HSE06 hybrid DFT predicts that monoclinic Ga2S3 in No. 9 has a calculated smallest valence-to-conduction band separation at the same k-point of 2.96 eV and a calculated Eg (with SOC) of 2.95 eV. When it is measured, the band gap is 3.2 eV and the band gap is 3.05 eV (monoclinic, single crystal, 300 K, thermoreflectance).

r2SCAN meta-GGA predicts that InLu2Si2 in No. 55 has a magnetization M of 0.00 Bohr magnetons per atom.

r²SCAN+rVV10 predicts that Br6MgRb4 in No. 167 has a ρ_calc of 3.66 g cm⁻³, an energy relative to the most stable decomposition products of -9 meV per atom and an E_coh of 3.21 eV atom⁻¹.

an optimally tuned hybrid (PBE-based, with a spin-orbit correction) gives delafossite CuO2Y in No. 166 a calculated band gap indirectness (E_dir − Eg) from the optimally tuned hybrid of 0.09 eV.

r²SCAN+U gives Cl7RhTi in No. 48 a K0 of 14 GPa.

r²SCAN+U predicts that LiAlV4O8 in I-4 has a calculated band gap of 1.31 eV.

HSE06 hybrid DFT gives HgO7Zn6 in No. 146 a calculated smallest valence-to-conduction band separation at the same k-point of 1.62 eV, a ρ_calc of 6.64 g cm⁻³ and an energy relative to the most stable decomposition products of 46 meV per atom.

r2SCAN meta-GGA gives the (0001) surface of palmierite-type O8Sr3V2 a surface energy of 0.81 J m⁻².

r²SCAN+rVV10 gives Br12Ge3Sc2 in No. 157 (spin-restricted) a calculated smallest valence-to-conduction band separation at the same k-point of 2.41 eV.

r2SCAN meta-GGA gives Al3Hf9Li3Ni3Pd5PtSn6 in No. 8 a Debye sound velocity of 2.99 km/s, a maximum speed of sound in any direction of 4.96 km/s, a speed of the slowest acoustic mode in its slowest direction of 2.36 km/s, a longitudinal acoustic impedance of the polycrystalline aggregate of 48.4 MRayl and a Cahill minimum thermal conductivity κ_min at 300 K of 0.75 W/m-K.

r²SCAN+rVV10 predicts that Au3Pb7Pt7Sc3Sn3Th3Zr4 in No. 160 has a K0 of 117 GPa.

RPBE gives the (001) surface of Ca2Hf2ZrC3O2 in I4/mmm (slab: large) an E_ads of CO (RPBE) of -0.18 eV.

HSEsol gives Al3TeSeS in P1 a magnetization M of 0.00 Bohr magnetons per atom.

r²SCAN+rVV10 predicts that Li6Ba2SrTe6 in R-3 has a V/N of 30.2 Å³/atom.

r2SCAN meta-GGA gives MgO6Ta2 in No. 150 a ρ_calc of 7.74 g cm⁻³, an energy relative to the most stable decomposition products of 37 meV per atom and an E_coh of 6.96 eV atom⁻¹.

r2SCAN meta-GGA gives Co2SbTe2Se in P21/c a largest atomic magnetic moment of 0.78 μ_B, a saturation magnetisation μ_0M_s of 0.10 T, a Fermi-level spin polarization magnitude of 99 % and a ferromagnetic stabilization energy relative to the lowest competing magnetic order of 14 meV per magnetic atom.

r2SCAN meta-GGA predicts that YIr in Cmcm has a ρ_calc of 10.77 g cm⁻³, an E_coh of 6.43 eV atom⁻¹ and a N(EF) of 0.258 per eV per atom.

r2SCAN meta-GGA gives Co3Y in No. 166 a mean surface energy of the equilibrium morphology of 1.66 J m⁻², a Wulff area ratio A_{hkl}/A_total for the dominant form of 33 %, an equilibrium crystal shape (ECS) flatness of 1, a crystal elongation from the Wulff construction of 1.01, an equilibrium crystal shape (ECS) sphericity Ψ of 0.95 and an energy of formation of a 5 nm nanocrystal of 0.104 eV atom⁻¹.

PET-MAD, by classical dynamics at 300 K predicts that alpha-ThSi2-type LaSi2 in No. 141 (temperature: 1200) has a linear thermal expansion coefficient at 300 K from molecular dynamics with a universal interatomic potential of 17.3 ppm/°C.

r²SCAN+rVV10 predicts that CuGa5Se4 in No. 82 has a modulus of rigidity of 17 GPa and a tensile modulus of 45 GPa.

derived from HSE06, and from the study of doping limits (r²SCAN+rVV10, against HSE06's band edges) predicts that trigonal Te has a separation of the n-type and p-type Fermi-level pinning energies of 1.35 eV.

r2SCAN meta-GGA predicts that Ca2OSe in No. 59 has a V/N of 20.5 Å³/atom.

r2SCAN meta-GGA predicts that Ca3O4Y in No. 221 has a formation energy from the elements of -3.15 eV atom⁻¹.

r²SCAN+U predicts that V2O5 in P4/n has a V/N of 12.6 Å³/atom. In the lab, V2O5 (Pmmn) shows a volume of 12.80 Å³/atom (292 K, diffraction).

r2SCAN meta-GGA gives the (001) surface of As3GeHf2 in No. 115 a work function φ of 5.35 eV.

the study of doping limits (r²SCAN+rVV10, against HSE06's band edges) predicts that Ga3S2Se in No. 63 has a p-type dopability limit above the valence band edge of -0.38 eV.

DFT (PBEsol) predicts that the (221) surface of A15 SbV3 has a work function φ of 4.07 eV.

r2SCAN meta-GGA predicts that NiCu2Al3 in R3m has a magnetization M of 0.00 Bohr magnetons per atom.

r2SCAN meta-GGA predicts that the (110) surface of Cs2K in No. 136 has a work function φ of 2.01 eV.

HSE06 hybrid DFT predicts that Cl32Dy15I15Mg2 in No. 1 (remark: 4f levels left out) has a calculated Eg (with SOC) of 2.82 eV.

r2SCAN meta-GGA predicts that Ag2CrO4 in No. 62 has a V/N of 13.7 Å³/atom. Experiment gives it a volume of 13.99 Å³/atom (diffraction).

r²SCAN+rVV10 gives As2S3 in No. 31 a smallest principal effective mass of holes of 1.05 m₀, a mh* along the heaviest direction of 2.83 m₀, a depth of the highest opposite-spin valence state below the valence band maximum of 0.00 eV and a VB1–VB2 splitting at the VBM of 0.53 eV.